PET-OMat-S (machine-learned potential) predicts that orthorhombic hafnium zirconium nitride (HfZrN2) (space group Pmmn) has a formation energy of -1.82 eV per atom.

rVV10 predicts that monoclinic ScClI2 (space group C2/m) has a formation energy of -1.87 eV per atom.

mBEEF gives orthorhombic strontium oxide (SrO3) (space group Aea2) (remark: doubtful: it includes the strain energy of another functional's geometry) a formation energy of -1.63 eV per atom.

AM05 gives tetragonal La-Ta-Fe compound LaTa2Fe3 (space group P4/mmm) (remark: doubtful: it includes the strain energy of another functional's geometry) a formation energy of 0.01 eV per atom.

rev-vdW-DF2 gives monoclinic W2Re3S6Se4 (space group Cm) a formation energy of -0.53 eV per atom.

LDA gives orthorhombic Mg-Ga-Al compound Mg3Ga2Al (space group Ibam) (remark: doubtful: it includes the strain energy of another functional's geometry) a formation energy of -0.11 eV per atom.

GGA-PBEsol predicts that rhombohedral rubidium hydrosulfide (RbHS) (space group R3m) has a formation energy of -0.79 eV per atom. In the lab, RbHS (R-3m) shows a formation enthalpy of -62.4 kcal/mol (298 K).

rev-vdW-DF2 gives rhombohedral Ge2AlTaO6 (space group R3) a formation energy of -2.36 eV per atom.

r2SCAN+SOC gives trigonal rubidium sodium rhodium bromide (Rb2NaRhBr6) (space group P-3m1) (remark: doubtful: it includes the strain energy of another functional's geometry) a formation energy of -1.51 eV per atom.

HSE gives Fe5Co3PdNi (space group P4mm) (remark: doubtful: it includes the strain energy of another functional's geometry) a formation energy of -0.27 eV per atom.

r2SCAN+D3(BJ)-ATM predicts that orthorhombic Sr-Mg-Ag-Al compound SrMgAgAl2 (space group Imm2) has a formation energy of -0.23 eV per atom.

LDA gives orthorhombic Y-Zn compound YZn3 (space group Pnma) (remark: doubtful: it includes the strain energy of another functional's geometry) a formation energy of -0.40 eV per atom. In the lab, YZn3 (Pnma) shows a formation enthalpy of -158.2 kJ/mol (powder, 298 K, zinc vapour pressure by dew point).

r²SCAN gives trigonal zinc bismuth oxide (ZnBi2O6) (space group P-31m) a formation energy of -0.94 eV per atom.

vdW-DF3-opt2 gives RbLiBr2 (space group Immm) (remark: doubtful: it includes the strain energy of another functional's geometry) a formation energy of -1.89 eV per atom.

PET-MAD-S 1.6 (machine-learned potential) gives La2HfZrPt2 (space group Ibam) a formation energy of -0.91 eV per atom.

r²SCAN gives CrCo8 (space group I4/mmm) (remark: doubtful: the cells may be in different spin or electronic states, so their differences needn't come from the stated change) a formation energy of 0.11 eV per atom.

MACE-MPA-0 (machine-learned potential) predicts that Co5RhNi5 (space group P1) has a formation energy of 0.01 eV per atom.

r2SCAN+rVV10 gives orthorhombic zirconium tantalum molybdenum carbide (Zr2Ta2MoC5) (space group Imm2) a formation energy of -0.72 eV per atom.

PET-OMAD-S (machine-learned potential) predicts that monoclinic sodium indium phosphide (Na3InP2) (space group P2_1/c) has a formation energy of -0.39 eV per atom.

r²SCAN predicts that monoclinic W2S5O (space group C2/m) has a formation energy of -0.49 eV per atom.

GGA-PBEsol gives tetragonal Hf-Co-Au compound Hf2Co2Au (space group P4/mbm) a formation energy of -0.46 eV per atom.

PET-MAD-S 1.6 (machine-learned potential) gives Pd4S (space group P-421c) a formation energy of -0.24 eV per atom. When it is measured, the formation enthalpy is -67 kJ/mol (298 K).

MACE-MPA-0 (machine-learned potential) predicts that tetragonal Rh-Pt-Cu-Ni compound RhPt2Cu4Ni (space group I4/mmm) has a formation energy of -0.03 eV per atom.

MACE-MPA-0 (machine-learned potential) predicts that orthorhombic nickel tin antimonide (Ni3Sn2Sb) (space group Cmcm) has a formation energy of -0.27 eV per atom.